Computed values

Cd2Ni7B7 [Cmcm], compare: mixture / GGA-PBEsol / Eg (PBEsol): 0.00 eV
YSrS2 [R-3m], compare: mixture / GGA-PBEsol / Eg (PBEsol): 0.00 eV
ZrIr2 [Fd-3m], compare: structure / GGA-PBEsol / Eg (PBEsol): 0.00 eV; vs experiment: band gap = 0 eV (a metal, no gap)
Ti3Ta2Ga2C4 [R-3m], compare: mixture / GGA-PBEsol / Eg (PBEsol): 0.00 eV
Al5CuNd3 [P2/m], compare: mixture / GGA-PBEsol (remark: 4f levels left out) / Eg (PBEsol): 0.00 eV